Computed values

formula & space group & case & functional & result & expt. \\
\hline
SrCaTe2 & P4/mmm & - & DFT-LDA & isotropic shear modulus μ (Hill approximation) 25.05 GPa; VRH Young's modulus 62.53 GPa; frequency of the highest optical mode at Γ in the computed cell 154.8 cm-1; SrTe–CaTe mixing energy (Fm-3m endmembers as reference) 22.68 meV per atom; Poisson's ratio (Voigt–Reuss–Hill average) 0.248; aggregate compressional wave velocity V$_{P}$ 3.921 km s⁻¹ & - \\
AuGeSc & P6$_{3}$mc & (0001) biaxial strain, ε = -1% & PET-OMAD-S (machine-learned potential) & atomic volume 17.9 Å^3/atom & unstrained AuGeSc (P63mc): volume = 18.34 Å³/atom (diffraction) \\
ClNa & - & - & GW (G₀W₀@PBE) & calculated minimum direct band gap 8.128 eV & band gap = 8.5 eV \\
As$_{2}$Cd & I4$_{1}$22 & (001) biaxial strain, ε = -1.6% & DFT (PBEsol) & unit-cell parameter a 7.830 Å; lattice constant c 4.737 Å; calculated density 5.998 g/cm3; mean nearest-neighbour distance 2.529 Å; shortest As–neighbor distance in the first coordination shell 2.453 Å; longest As–neighbour distance in the first coordination sphere 2.679 Å & unstrained As2Cd (I4122): a = 7.95, c = 4.67 Å (powder, X-ray diffraction), density = 5.8 g/cm³ (directly measured) \\